{"formula": "rock salt strontium telluride", "xc": "r²SCAN+rVV10", "calculated minimum direct energy gap [eV]": 2.84, "experiment": "smallest direct gap = 3.6 eV (optical spectroscopy)"}
{"formula": "ScTi2N", "sg": "Cmmm, orthorhombic", "xc": "r2SCAN", "shear modulus of elasticity [GPa]": 74, "E-modulus [GPa]": 187}